First-principles data

With DFT (PBEsol), we obtain for CaCoPtO6 (P312) (on the lattice of CaIrPtO6) a lowest optical-branch frequency at the BZ center (negative for an imaginary mode) of 145.1 cm^-1.
Calculations on LaPt<sub>2</sub>Ge<sub>2</sub> (I4/mmm, #139) with DFT (PBEsol) yield a cell volume per atom of 19.2 Å3/atom.
With HSE06 hybrid DFT, we obtain for W<sub>4</sub>TiC<sub>5</sub> (Amm2, #38) a N(E) within ~0.2 eV of E<sub>F</sub> of 0.408 states/eV per atom.
Calculations on MoAuAl (I4mm, #107) with DFT (PBEsol) yield an elastic stiffness c13 of 147.7 GPa, an elastic stiffness c33 of 251.4 GPa, an elastic stiffness c44 of 54.61 GPa, an intraband plasma frequency ω<sub>p</sub> (isotropic average) of 4.360 eV, an in-plane Drude plasma frequency of 4.885 eV and an intraband plasma frequency ω<sub>p</sub> (E ∥ c) of 3.050 eV.
With r2SCAN meta-GGA, we obtain for HfTi<sub>2</sub>O<sub>6</sub> (P-31m, #162) (remark: doubtful: two programs disagree under PBEsol) a static k value of 71.6.
Calculations on ScBiO3 (Cc) (-1.5% biaxial strain in the (001) plane) with HSE06 hybrid DFT yield a computed energy band gap of 3.95 eV.
With r2SCAN meta-GGA, we obtain for Cs<sub>2</sub>KCo<sub>3</sub>Se<sub>6</sub> (C2/m, #12) (remark: doubtful) a m<sub>h</sub>* (harmonic average over directions) of 2.698 m_0.
Calculations on Na3AgCl3Br (Pm-3m) with r2SCAN meta-GGA yield a conduction-band effective mass of 0.36 m_0.
With PET-OMat-S (machine-learned potential), we obtain for LiRuCl6 (P-1) an enthalpy of formation of -0.94 eV atom⁻¹.
With PET-OMAD-S+D3(BJ) (machine-learned potential), we obtain for Mg<sub>2</sub>SCl<sub>2</sub> (P-3m1, #164) a cell volume per atom of 19.2 Å3/atom.
Calculations on Pd5SnP (P4/mmm) with HSE06 hybrid DFT yield an enthalpy of formation of -0.72 eV atom⁻¹.
With r²SCAN+rVV10, we obtain for Ti2AlN (P63/mmc) an enthalpy of formation of -1.34 eV atom⁻¹.
With DFT-LDA, we obtain for TiTa2Ir (P42/mmc) a N(E) within ~0.2 eV of E<sub>F</sub> of 0.690 states/eV per atom.
Calculations on Sc<sub>2</sub>AgSn (Fm-3m, #225) (using the Y<sub>2</sub>AgSn cell parameters) with r2SCAN meta-GGA yield a mean distance to the closest neighbouring atom of 3.197 Å and a mean distance d<sub>avg</sub> of the 8 nearest atoms from the Sc site of 3.197 Å.
Calculations on FeRu<sub>3</sub> (C2/m, #12) with r2SCAN meta-GGA (remark: not the ground state) yield a magnetization M of 0.62 μB/atom.
With r²SCAN+SOC, we obtain for Ni<sub>3</sub>AgAu<sub>2</sub>In<sub>6</sub> (R-3, #148) ((0001)-plane biaxial strain: +3%) a computed energy band gap of 0.00 eV.
Calculations on K3CuAg2C6 (C2/m) with r2SCAN meta-GGA yield an enthalpy of formation of 0.23 eV atom⁻¹.
Calculations on RbNaCdTe2 (I-4m2) with r2SCAN meta-GGA yield a cell volume per atom of 35.1 Å3/atom.
Calculations on β-Ga<sub>2</sub>Se<sub>3</sub> (Cc, #9) ((010)-plane biaxial strain: +3%) with DD-RSH-CAM yield a computed smallest valence-to-conduction band gap at the same k-point of 2.270 eV. Experimentally, unstrained Ga2Se3 (Cc) has a band gap of 2.28 eV (optical absorption edge).
With DFT (PBEsol), we obtain for Pd<sub>2</sub>CuSn<sub>2</sub> (P-3m1, #164) (remark: without LO-TO splitting) an ω<sub>max</sub>(Γ) of 189 cm^-1.
With r2SCAN meta-GGA, we obtain for CaCu<sub>2</sub>Sn (P4/mmm, #123) (using the CaPd<sub>2</sub>Sn cell parameters) a basal-plane ρλ of 11.61 10⁻¹⁶ Ω m² and an out-of-plane (c-axis) ρλ product of 6.258 10⁻¹⁶ Ω m².
With mBEEF, we obtain for ZnHg5Te6 (I222) (remark: doubtful: it includes the strain energy of another functional's geometry) an energy relative to the composition-weighted average of ZnTe and HgTe in their P6422 forms of 8.080 meV per atom.
With SG4, we obtain for MgCaScIn (F-43m) a N(E) within ~0.2 eV of E<sub>F</sub> of 0.659 states/eV per atom, a mean magnitude of the group velocity on the Fermi surface of 2.952 10⁵ m/s, a Hill shear modulus of 30.91 GPa, an E<sub>Hill</sub> of 76.12 GPa, an elastic stiffness c11 of 67.18 GPa and an elastic stiffness c12 of 37.27 GPa.
Calculations on ScZrRuRh (P4mm, #99) with MACE-MPA-0 (machine-learned potential) yield an elastic stiffness c44 of 52.30 GPa, a Poisson's ratio (Hill) of 0.313, a longitudinal wave speed c<sub>L</sub> in a polycrystal of 5.421 km s⁻¹, a shear sound speed (polycrystalline) of 2.830 km s⁻¹ and a Debye temperature derived from elastic moduli of 364.8 K.
Calculations on LuTlS<sub>2</sub> (R-3m, #166) (using the LaTlS<sub>2</sub> cell parameters) with DFT (PBEsol) yield a computed smallest valence-to-conduction band gap at the same k-point of 1.530 eV.
Calculations on IrAgCu<sub>2</sub> (P2/m, #10) with r2SCAN meta-GGA yield a N(E) within ~0.2 eV of E<sub>F</sub> of 0.694 states/eV per atom, a mean magnitude of the group velocity on the Fermi surface of 3.905 10⁵ m/s, an intraband plasma frequency ω<sub>p</sub> (isotropic average) of 5.782 eV and an orientation-averaged ρλ product of 8.823 10⁻¹⁶ Ω m².
With DFT (PBEsol), we obtain for Ga5P3Sb2 (R3m) (-0.8% uniaxial strain along [11-20]) a strain-induced change in total energy of 0.454 meV per atom and a stress along the uniaxial loading direction (positive for tension) of -0.799 GPa.
With DFT (PBEsol), we obtain for RuIr<sub>7</sub> (Fm-3m, #225) a longitudinal wave speed c<sub>L</sub> in a polycrystal of 5.764 km s⁻¹, a shear sound speed (polycrystalline) of 3.400 km s⁻¹ and a Debye temperature derived from elastic moduli of 465.9 K.
Calculations on La<sub>2</sub>NiAg (P4/mmm, #123) with r2SCAN meta-GGA yield a N(E) within ~0.2 eV of E<sub>F</sub> of 1.032 states/eV per atom, a mean magnitude of the group velocity on the Fermi surface of 3.849 10⁵ m/s, an intraband plasma frequency ω<sub>p</sub> (isotropic average) of 4.820 eV, an in-plane Drude plasma frequency of 4.884 eV, an intraband plasma frequency ω<sub>p</sub> (E ∥ c) of 4.691 eV and an orientation-averaged ρλ product of 10.06 10⁻¹⁶ Ω m².
With rev-vdW-DF2, we obtain for Ta<sub>2</sub>Pd<sub>3</sub>Ag (P4mm, #99) a N(E) within ~0.2 eV of E<sub>F</sub> of 0.571 states/eV per atom.
With DFT (PBEsol), we obtain for InGa<sub>2</sub>As<sub>2</sub>Sb (Cm, #8) a bulk elastic modulus of 56 GPa.
Calculations on Zn<sub>2</sub>CdHgS<sub>3</sub>Se (Pm, #6) ((001)-plane biaxial strain: +2.4%) with r2SCAN meta-GGA yield a cell volume per atom of 23.8 Å3/atom.